{"formula": "AgAl7O48W12", "sg": "P1, No. 1", "xc": "HSE06 hybrid DFT", "calculated E_gap [eV]": 2.03}
{"formula": "defect chalcopyrite Ga2HgSe4", "lab value": "band gap = 1.95 eV (300 K, unpolarized, optical absorption)", "xc": "DD-r²SCANH with spin-orbit coupling", "calculated E_gap [eV]": 1.97}
{"formula": "P2S6Sn", "sg": "R3, No. 146", "lab value": "band gap = 2.3 eV (layered rhombohedral R3, single crystal, UV-Vis-NIR transmission)", "xc": "HSE06 hybrid DFT", "calculated E_gap [eV]": 2.16}
{"formula": "AuI", "sg": "P4_2/ncm, No. 138", "xc": "DD-r²SCANH with spin-orbit coupling", "calculated E_gap [eV]": 2.26}
{"formula": "CuP2", "sg": "P21/c", "lab value": "band gap = 1.55 eV (optical absorption edge at room temperature)", "xc": "HSE06 hybrid DFT", "calculated E_gap [eV]": 1.50}
{"formula": "Ag2GeMgO4", "sg": "I-4, No. 82", "xc": "an optimally tuned hybrid with spin-orbit coupling", "calculated E_gap [eV]": 3.48}
{"formula": "Cd16Mg8S7Se16Te", "sg": "Pm, No. 6", "xc": "HSEsol", "calculated E_gap [eV]": 2.23}
{"formula": "SSi2", "sg": "Cmcm, No. 63", "xc": "r²SCAN+D4", "calculated E_gap [eV]": 0.22}
{"formula": "InS6Sc3", "sg": "I4_1/amd, No. 141", "xc": "HSE06 hybrid DFT", "calculated E_gap [eV]": 1.86}
{"formula": "Ca2RhSi2", "sg": "C2/m, No. 12", "xc": "r2SCAN meta-GGA", "calculated E_gap [eV]": 0.00}
{"formula": "AgGaGeSe4", "sg": "I-4", "lab value": "Ag0.5Ga0.5Ge0.5Se2 (alloy, I-42d): band gap = 2.01 eV (UV-Vis diffuse reflectance)", "xc": "DD-RSH-CAM with spin-orbit coupling", "calculated E_gap [eV]": 2.46}
{"formula": "Br2O2Pb3", "sg": "Pnma, No. 62", "xc": "HSE06 hybrid DFT", "calculated E_gap [eV]": 3.17}
{"formula": "HfN2Zn", "sg": "P3m1, No. 156", "xc": "DD-r²SCANH with spin-orbit coupling", "calculated E_gap [eV]": 3.50}
{"formula": "Ag2CuTaTe4", "sg": "P-42m, No. 111", "xc": "DD-r²SCANH with spin-orbit coupling", "calculated E_gap [eV]": 1.97}
{"formula": "ordered Hg0.75Zn0.25S", "sg": "I-42m, No. 121", "case": "start: HSE06", "xc": "GW (G₀W₀@HSE06)", "calculated E_gap [eV]": 1.30}
{"formula": "BiO4Sr2", "sg": "Pbam, No. 55", "xc": "r2SCAN meta-GGA", "calculated E_gap [eV]": 0.00}